1. tetragonal BaLa₂ZnO₅ [No. 140]: r2SCAN net magnetic moment μ 0.0 μB per atom
2. rhombohedral FeF3 [R-3c]: r2SCAN+U mean atomic volume 13 Å³/atom [measured: volume 12.98 Å³/atom (diffraction)]
3. Heusler Co₂MnSi: r2SCAN net magnetic moment μ 1.2 μB per atom [measured: saturation moment per atom 1.235 μB (polycrystal, 4.2 K, magnetisation at 70 kOe)]
4. hexagonal BaFe₂O₄ [No. 182]: r2SCAN formation energy per atom -2.2 eV/atom
5. CaZnOSe [P63mc]: r2SCAN mean atomic volume 19 Å³/atom
6. tetragonal BaLuMgO₂(BO₃) [No. 100]: r2SCAN mass density 6.63 g/cm³, energy above the convex hull of competing phases 95 meV per atom, cohesive energy of the solid 6.31 eV/atom
7. tetragonal Mn₄PCl₅ [No. 141]: r2SCAN+U mean atomic volume 21 Å³/atom
8. RbCaAs [P4/nmm]: r2SCAN mean atomic volume 35 Å³/atom
9. tetragonal La₂Mn₂Si₂O [No. 137]: r2SCAN maximum local magnetic moment 3.51 Bohr magnetons, μ_0M_s 0.00 T, unsigned degree of spin polarisation at EF 0.0 %, min(E_non-FM) − EFM -176.4 meV per magnetic atom
10. BeAl2O4 [Fd-3m]: r2SCAN net magnetic moment μ 0.0 μB per atom
11. trigonal Mn₆NiGaSn [No. 156]: r2SCAN mass density 7.23 g/cm³, cohesive energy of the solid 3.47 eV/atom, DOS at the Fermi level 0.735 per eV per atom
12. rhombohedral AlCrO₃ [No. 148]: r2SCAN+U mass density 4.63 g/cm³, energy above the convex hull of competing phases 12 meV per atom
13. LuZnPO [R-3m]: HSE06 theoretical direct gap Eg^dir 1.85 eV
14. tetragonal Mn₂Co₁₃Be₃Si₂ [No. 139]: PBE net magnetic moment μ 1.1 μB per atom
15. tetragonal CsCo₂S₂ [No. 139]: r2SCAN mean atomic volume 21 Å³/atom
16. tetragonal Co₂MnSe₃ [No. 119]: r2SCAN ε_misfit on Fe(001) (best match with symmetry retained) 2.2 %, area of the smallest cell lattice-matched to iron (001) to within 2% 123 Å², lattice mismatch strain with Fe(001) for the best simple match that retains symmetry 2.2 %, lattice mismatch strain with Fe(001) at the best simple match 2.2 %
17. hexagonal HfOsP [No. 189]: r2SCAN theoretical band gap 0.0 eV [measured: band gap 0 eV (Fe2P type, a metal, no gap)]
18. hexagonal YZnAsO [No. 186]: r2SCAN mean atomic volume 18 Å³/atom
19. tetragonal KMn₄Ru₂Te₂ [No. 139]: r2SCAN net magnetic moment μ 0.0 μB per atom
20. tetragonal CuCo₂O₄ [No. 141]: r2SCAN maximum local magnetic moment 0.52 Bohr magnetons, μ_0M_s 0.00 T, min(E_non-FM) − EFM -9 meV per magnetic atom
21. monoclinic Li₂HfO₃ [No. 15], partner: Li(110): r2SCAN r2SCAN work of adhesion to Li(110) 0.93 J m⁻², Wad/W_coh with Li(110) (r2SCAN) 0.92, specific interfacial energy in contact with lithium (110) using the r2SCAN functional 0.62 J m⁻²
22. tetragonal FeSn₂ [No. 140]: PBE mass density 8.48 g/cm³, energy above the convex hull of competing phases 14 meV per atom, cohesive energy of the solid 3.74 eV/atom, DOS at the Fermi level 0.28 per eV per atom
23. hexagonal Mn₃Co₂Si₃ [No. 193]: r2SCAN maximum local magnetic moment 3.18 Bohr magnetons, μ_0M_s 1.27 T, unsigned degree of spin polarisation at EF 14 %, min(E_non-FM) − EFM 47 meV per magnetic atom
24. tetragonal Mn₂Co₄BeSi [No. 123]: r2SCAN mean atomic volume 10 Å³/atom